With PBE+D3(BJ), we obtain for trigonal ZrSSe [P3m1, no. 156] (on the lattice of SnSSe) (remark: doubtful) a relative permittivity ε_r (electronic contribution, averaged over directions) of 11.54.
With PBEsol, we obtain for rhombohedral CsGeI₃ [R3m, no. 160] (+0.5% biaxial strain in the (11-20) plane) (remark: doubtful) a relative permittivity ε_r (electronic contribution, averaged over directions) of 7.787 and a directionally averaged long-wavelength refractive index of 2.791.
With PBE, we obtain for Al4P2AsSb [Pm] (remark: doubtful) a relative permittivity ε_r (electronic contribution, averaged over directions) of 9.536 and a directionally averaged long-wavelength refractive index of 3.088.
With PBEsol, we obtain for GeHfO4 [P63mc] a relative permittivity ε_r (electronic contribution, averaged over directions) of 2.319, a directionally averaged long-wavelength refractive index of 1.523, an optical birefringence (extraordinary minus ordinary) of 0.002 and a wavenumber of the lowest-lying optical phonon at the Brillouin zone centre (negative if imaginary) of -27.45 cm-1.
With r2SCAN, we obtain for 4H-SiC [P63mc] a relative permittivity ε_r (electronic contribution, averaged over directions) of 6.621. When it is measured, the electronic permittivity is 6.78 (4-layer polytype, along c, fit to measured refractive indices).
With PBE, we obtain for CdS [P63mc] (at 1.5 GPa) (remark: doubtful) a relative permittivity ε_r (electronic contribution, averaged over directions) of 6.211 and a directionally averaged long-wavelength refractive index of 2.492. Experiment gives CdS (phase not stated) at ambient pressure a refractive index of 2.5 (average index, visible). Experiment gives CdS (wurtzite, P63mc) at ambient pressure an electronic permittivity of 5.4.
With r2SCAN, we obtain for WS2 [P63/mmc] a relative permittivity ε_r (electronic contribution, averaged over directions) of 11.19 and a directionally averaged long-wavelength refractive index of 3.345. Measurements on it find a refractive index of 3.75 (at 1550 nm, in the basal plane, spectroscopic ellipsometry). Measurements on WS2 (3R, R3m) find an electronic permittivity of 6.8 (along c, 77 K, derived from reflectance at 0.83 um, liquid-nitrogen temperature).
With PBE, we obtain for rock-salt RbBr [Fm-3m] a relative permittivity ε_r (electronic contribution, averaged over directions) of 2.458, a directionally averaged long-wavelength refractive index of 1.568 and an optical birefringence (extraordinary minus ordinary) of 0.000. As measured, it has an electronic permittivity of 2.33 and a refractive index of 1.553 (powder, at 589 nm, grain immersion in white light).